Calculated properties

- LuAu2 (P6/mmm, No. 191), uniaxial strain ∥ [0001]: +2.4%: vdW-DF-cx (remark: without LO-TO splitting) highest zone-center phonon 169 cm⁻¹
- CuMoO4 (C2/c, No. 15): DFT-PBEsol volume 11.6 Å³ per atom; vs observed: CuMoO4 (P-1): volume 11.13 Å³/atom (diffraction)
- ordered MgP0.5Sb1.5 (Cmc21, No. 36): DFT (r2SCAN) lattice constant a 13.56 Å, lattice constant b 7.679 Å, lattice constant c 7.191 Å, density 3.945 g/cm³, mean distance to the nearest neighbour 2.622 Å
- RuNi3Cu2 (P3m1, No. 156): PET-OMat-S (machine-learned potential) formation energy 0.10 eV per atom
- Ba3RhC3N3 (P63/m, No. 176): DFT-PBEsol electron effective mass 0.73 electron masses
- Ag5Sn2 (P4/mmm, No. 123): DFT (r2SCAN) (remark: doubtful: it relaxed to a cell whose proportions differ from the given one's by over 8%) formation energy 0.10 eV per atom
- Pt2Ga5 (R-3m, No. 166): DFT-PBEsol lowest optical phonon at the zone centre (negative if imaginary) 55.18 cm⁻¹
- Pt6HfGe4 (P-6m2): DFT-PBEsol (remark: without LO-TO splitting) highest zone-center phonon 286 cm⁻¹
- Au2CuSn4 (C2/m, No. 12), (010)-plane biaxial strain: +3%: PET-OMat-S (machine-learned potential) energy relative to the unstrained cell 6.840 meV/atom, mean in-plane stress, positive in tension 1.490 GPa
- RaPtCl6 (R-3m, No. 166): SG4 median energy of the optical transitions 5.978 eV
- Sn5HgSe6 (C2/m): MACE-MPA-0 (machine-learned potential) shear modulus (Hill average) 13.93 GPa, Young's modulus (Hill average) 37.93 GPa, Poisson's ratio (Hill average) 0.361, longitudinal speed of sound in a polycrystal 3.141 km/s, transverse speed of sound in a polycrystal 1.464 km/s, elastic Debye temperature 163.6 K
- PbH3BrClF (Pnma), at 1 GPa: r2SCAN+D3(BJ) electron effective mass 1.29 electron masses
- RbBrCl2 (R-3m): PET-OMAD-S (machine-learned potential) volume 29.8 Å³ per atom
- AuSnSb (P213, No. 198), (001) in-plane biaxial strain of +3%, no out-of-plane cell relaxation: hybrid DFT (HSE06) computed band gap 0.00 eV
- BaMg3O4 (Cmmm): mBEEF formation energy -2.52 eV per atom
- Fe3Co3Pd2 (Fmmm, No. 69): RPA@PBEsol (remark: doubtful: it includes the strain energy of another functional's geometry) formation energy -0.03 eV per atom
- Au2ZnSiS4 (I-4, No. 82): PET-MAD-S 1.6 (machine-learned potential) formation energy -0.43 eV per atom
- MnCo3Pd (Imm2, No. 44): DFT-PBEsol (remark: doubtful) volume 11.2 Å³ per atom
- CeTeF (P4/nmm, No. 129): DFT (r2SCAN) (remark: doubtful: it includes the strain energy of another functional's geometry) formation energy -2.84 eV per atom
- Li2HgGeS3Se (Cm): DFT-PBEsol electron effective mass 0.19 electron masses
- Tl3ErV2O8 (P-3m1, No. 164): PET-OMat-S (machine-learned potential) (remark: without LO-TO splitting) highest zone-center phonon 859 cm⁻¹
- ordered AlP0.25As0.25Sb0.5 (Amm2, No. 38), pressure: 1 GPa: MACE-MPA-0 (machine-learned potential) volume 25.1 Å³ per atom
- Ca3V2O8 (C2/m, No. 12), uniaxial strain ∥ [010]: -2.25%: DFT-PBEsol energy relative to the unstrained cell 2.419 meV/atom, uniaxial stress, positive in tension -2.618 GPa
- Ba2Cu4Zn3Ga (P-4m2, No. 115): mBEEF computed band gap 0.00 eV
- cubic ZnO2, uniaxial strain ∥ [110]: +1%: DFT (r2SCAN) median energy of the optical transitions 10.03 eV, energy relative to the unstrained cell 0.541 meV/atom, uniaxial stress, positive in tension 1.786 GPa
- alpha-CF4, (001)-plane biaxial strain: +1.5%: rVV10 computed band gap 8.97 eV
- ordered HfTe0.25Se0.75 (C2, No. 5), (010)-plane biaxial strain: -1.6%: DFT (r2SCAN) energy relative to the unstrained cell 8.049 meV/atom, mean in-plane stress, positive in tension -4.032 GPa
- PbZn4S3Te2 (I4/mmm): DFT-PBEsol volume 20.8 Å³ per atom
- V4SiSe8 (F-43m, No. 216): MS2 magnetic moment 0.60 μB per atom
- Co5Fe (Cmmm, No. 65): r2SCAN+rVV10 formation energy -0.04 eV per atom
- C6H2Br4 (P21/c, No. 14): PET-MAD-S 1.6+D3(BJ) (machine-learned potential) formation energy -0.02 eV per atom
- PbTa5C3Ge3 (P3m1, No. 156): DFT-PBEsol density of states within about 0.4 eV of the Fermi level 0.591 states/eV per atom